First-principles data

PET-OMat-S (machine-learned potential) gives Ru5NbSi4 (space group P4/mmm) a min. optical phonon freq. at Γ (imag. as negative) of 40.81 cm^-1.
PBEsol predicts that ordered CuGa0.5Al0.5S2 (space group I-42m) (remark: doubtful: two programs disagree under PBEsol) has a 300 K lattice thermal conductivity (LTC) transverse to the c axis of 10.61 W m-1 K-1.
LDA predicts that ordered InP0.25As0.5Sb0.25 (space group P-4m2) has a min. optical phonon freq. at Γ (imag. as negative) of 37.87 cm^-1.
HSE06 predicts that AgAlS2 (space group Pna21) has a calculated lowest direct band-gap energy E_dir of 3.266 eV. Experimentally, AgAlS2 (I-42d) has a band gap of 3.13 eV (single crystal, room-temperature gap).
rVV10 gives CdNbCl4 (space group C2/m) an electronic density of states near the Fermi level (within about 0.2 eV) of 0.287 states/eV per atom, a G_VRH of 7.07 GPa, a polycrystalline Young's modulus (Hill) of 18.19 GPa and a Poisson's ratio (Voigt–Reuss–Hill average) of 0.286.
r²SCAN gives CdRa2SeO6 (space group Fm-3m) (remark: without LO-TO splitting) a highest phonon wavenumber at q = 0 (without LO–TO splitting) of 645 cm^-1.
MACE-MPA-0 (machine-learned potential) predicts that Ir3ScB2 (space group P6/mmm) has a ΔHf of -0.65 eV/atom.
r²SCAN predicts that HfScP2 (space group P4/mmm) has an in-plane ρ0 × λ (⊥ c) of 13.96 10⁻¹⁶ Ω m² and a product of resistivity and electron mean free path along the c direction of 13.04 10⁻¹⁶ Ω m².